Calculations on MgCdSi2Se6 (space group C2) with HSE06 yield a calculated smallest direct gap of 3.40 eV. Measurements on Hg2GeSe4 (I-4) find an optical gap of 1.17 eV (at an unstated temperature, by diffuse reflectance). Calculations on tetragonal Hg₂GeSe₄ (space group I-42m) with HSE06 yield a calculated smallest direct gap of 1.38 eV. With r2SCAN+D4, we obtain for rhombohedral phosphorus(III) bromide (PBr₃) (space group R-3) a calculated smallest direct gap of 3.27 eV. With HSE06, we obtain for rhombohedral SrHgO₂ (space group R-3m) a calculated smallest direct gap of 4.20 eV. Calculations on Ag2GeMoO6 (space group R3) with r2SCAN yield a calculated smallest direct gap of 1.30 eV. Calculations on monoclinic K₂TaNbO₆ (space group Cm) with HSE06 yield a calculated smallest direct gap of 3.81 eV. Calculations on monoclinic Cs₂HgS₂ (space group C2/m) with HSE06 yield a calculated smallest direct gap of 3.15 eV. In the lab, SnS (alpha-SnS, orthorhombic Pnma) shows a smallest direct gap of 1.3 eV (single crystal, 300 K, spectroscopic ellipsometry). Calculations on orthorhombic stannous sulfide (SnS) (space group Cmc2₁) with HSE06 yield a calculated smallest direct gap of 0.49 eV. Calculations on monoclinic Ge₂(OH)Br (space group Cm) with HSE06 yield a calculated smallest direct gap of 1.02 eV. Calculations on orthorhombic RbInBr₂ (space group Amm2) with HSE06 yield a calculated smallest direct gap of 2.59 eV. Calculations on Li2HgBr4 (space group P-42m) with PBEsol yield a calculated smallest direct gap of 2.10 eV. With HSE06, we obtain for delafossite AgScO₂ a calculated smallest direct gap of 4.15 eV. With HSE06, we obtain for monoclinic SbNF₈ (space group Cm) a calculated smallest direct gap of 4.75 eV. Calculations on Na2HPO4 (space group Pmn21) with PBEsol yield a calculated smallest direct gap of 4.49 eV. Calculations on rhombohedral Sr₂AlSbO₆ (space group R3) with HSE06 yield a calculated smallest direct gap of 5.59 eV, a ρ of 5.21 g/cm3 and a ΔE vs. competing phases of 93 meV/atom. With HSE06, we obtain for orthorhombic Te₆O₁₁Cl₂ (space group Cmcm) a calculated smallest direct gap of 4.20 eV.